r2SCAN predicts that ZrTiGe2N5 (space group R3m) has an average volume per atom of 11.6 Å3/atom.
r2SCAN gives GeNaO6RuSr (space group P4/nmm, No. 129) an average volume per atom of 11.1 Å3/atom.
r2SCAN gives intermetallic CaNb6Ga (space group Cmcm, No. 63) an average volume per atom of 20.2 Å3/atom.
r2SCAN gives the indium ruthenium oxide InRuO3 (space group Cmcm, No. 63) an average volume per atom of 10.8 Å3/atom.
r2SCAN predicts that the tantalum germanide TaGe9 (space group Cmmm, No. 65) has an average volume per atom of 22.1 Å3/atom.
r2SCAN predicts that TaSn (space group I41/amd) has an average volume per atom of 19.6 Å3/atom.
r2SCAN gives Ti2AlN (space group P63/mmc) an average volume per atom of 13.1 Å3/atom.
r2SCAN gives hexagonal osmium monoboride an average volume per atom of 10.3 Å3/atom.
r²SCAN+U gives the copper iron rhodium oxide Cu5FeRh6O13 (space group P3m1, No. 156) an average volume per atom of 11.7 Å3/atom.
r2SCAN predicts that Ag4RuO5 (space group P-1) (no spin) has an average volume per atom of 13.9 Å3/atom.
PBEsol gives intermetallic La12Fe6Sn (space group Im-3, No. 204) an average volume per atom of 26.1 Å3/atom.
r2SCAN gives KLiMn5Cu2As5 (space group P4/nmm) an average volume per atom of 19.2 Å3/atom.
r²SCAN+rVV10 gives the zinc gallium oxide ZnGa2O2 (space group P21/m, No. 11) an average volume per atom of 12.7 Å3/atom.
r2SCAN predicts that L10 iron palladium has an average volume per atom of 13.7 Å3/atom.
r2SCAN predicts that Cs2KCr3H12 (space group R-3m) has an average volume per atom of 13.4 Å3/atom.
r2SCAN gives the titanium germanide Ti7Ge (space group Pma2, No. 28) an average volume per atom of 16.9 Å3/atom.
r²SCAN+U+rVV10 predicts that AuCr2SbO4 (space group R-3m) has an average volume per atom of 12.7 Å3/atom.
r²SCAN+rVV10 predicts that Pb2S (space group P4/nmm) has an average volume per atom of 27.8 Å3/atom.
r²SCAN+rVV10 gives the calcium tin sulfide Ca2SnS4 (space group P21/m, No. 11) an average volume per atom of 27.7 Å3/atom.
r2SCAN gives intermetallic Fe3Co4Zn (space group P4/mbm, No. 127) an average volume per atom of 11.5 Å3/atom.
r²SCAN+rVV10 predicts that Ca4HfSi4O14·5H2O (space group P1) has an average volume per atom of 10.3 Å3/atom.
r²SCAN+rVV10 gives the lanthanum bismuth sulfide La2BiS5 (space group I4/mmm, No. 139) an average volume per atom of 24.2 Å3/atom.
r²SCAN+U predicts that the iron aluminum oxide Fe21Al9O40 (space group C2, No. 5) has an average volume per atom of 10.3 Å3/atom.
r2SCAN predicts that TlPd2TiO5 (space group Cmmm) has an average volume per atom of 12.9 Å3/atom.
r2SCAN gives Mn2FeAl8 (space group Cmcm) an average volume per atom of 14.3 Å3/atom.
r2SCAN gives ZnScN (space group P4/nmm) an average volume per atom of 12.3 Å3/atom.
r2SCAN predicts that the titanium chromium carbide Ti4CrC3 (space group Pbcm, No. 57) has an average volume per atom of 12.2 Å3/atom.
r²SCAN+U gives the manganese tungsten oxide Mn3WO6 (space group R-3, No. 148) an average volume per atom of 11.9 Å3/atom. In experiments on it, the volume is 11.96 Å³/atom (diffraction).
r²SCAN+U predicts that the chromium rhodium oxide CrRh3O6 (space group R3, No. 146) has an average volume per atom of 10.4 Å3/atom.
r²SCAN+rVV10 predicts that the neodymium palladium hydride NdPd3H4 (space group Cmm2, No. 35) has an average volume per atom of 10.8 Å3/atom.
PBEsol predicts that BLiSi2 (space group P42/nmc, No. 137) has an average volume per atom of 12.7 Å3/atom.
r²SCAN+rVV10 gives Bi4ScSi (space group P2/c, No. 13) an average volume per atom of 29.9 Å3/atom.